Q: What does PET-OMat-S (machine-learned potential) give for hexagonal TiSiC$_2$ (P6$_3$mc) (at 5 GPa)?
A: The cell volume per atom is 12 Å³/atom.

Q: What does MACE-MPA-0 (machine-learned potential) give for LaYCuO4 (Aem2) (+2.4% biaxial strain in the (010) plane)?
A: The cell volume per atom is 14 Å³/atom.

Q: What does PBE give for orthorhombic CoNi$_3$Si$_4$ (Pmc2$_1$) (+2.4% biaxial strain in the (001) plane)?
A: The cell volume per atom is 12 Å³/atom.

Q: What does SevenNet-l3i5+D3(BJ) (machine-learned potential) give for rhombohedral InGaO$_3$ (R$\bar{3}$) (+1% biaxial strain in the (0001) plane)?
A: The cell volume per atom is 12 Å³/atom.
Experimentally, unstrained InGaO3 (P63/mmc) has a volume of 11.42 Å³/atom (diffraction).